Simulation summary

- BiNS₂F₆ in Cmmm, orthorhombic, +2.25% shear strain between [100] and [010]: HSE06+D3 calculated Eg (direct) 3.055 eV, strain energy Es 0.171 meV per atom, τ_shear 0.042 GPa
- ordered Sr₂AsCl₀.₅Br₀.₅ in P1̄, triclinic, at 1.5 GPa: DFT-r2SCAN calculated Eg (direct) 0.757 eV
- rock-salt yttrium(III) nitride in Fm3̄m, cubic: GW (G₀W₀@r2SCAN) calculated Eg (direct) 1.259 eV; vs expt.: smallest direct gap 1.45 eV (powder, optical absorption edge)
- Pb₃Cd₄S₆Se in R3m, rhombohedral: DFT-HSE06 calculated Eg (direct) 1.848 eV
- C28H24N2O4Te4 in P-1: HSE06+D3 calculated Eg (direct) 1.557 eV
- copper cadmium aluminum telluride (CuCdAlTe₃) in Cm, monoclinic: r2SCAN50 calculated Eg (direct) 3.892 eV
- silver cadmium gallium sulfide (AgCd₂GaS₄) in Pmn2₁, orthorhombic, -2.4% uniaxial strain along [001]: DFT-HSE06 calculated Eg (direct) 2.322 eV; vs expt.: unstrained AgCd2GaS4 (orthorhombic, Pmn21): optical gap 2.15 eV (300 K)
- B₂PAs in P3m1, trigonal, +1.2% biaxial strain in the (0001) plane: GW (G₀W₀@PBE) calculated Eg (direct) 3.004 eV
- Ag₃GeF₇ in R3m, rhombohedral, +1.5% uniaxial strain along [11-20]: GW (G₀W₀@HSE06) calculated Eg (direct) 4.003 eV
- K6O2ClBr in Cmmm: DFT (LDA) calculated Eg (direct) 0.881 eV
- strontium silver tin selenide (SrAg₂SnSe₄) in I4̄2m, tetragonal, on the lattice of CaAg2SnSe4: DFT-r2SCAN calculated Eg (direct) 1.093 eV
- C18H4Br4N4S4 in P-1: GAM calculated Eg (direct) 1.405 eV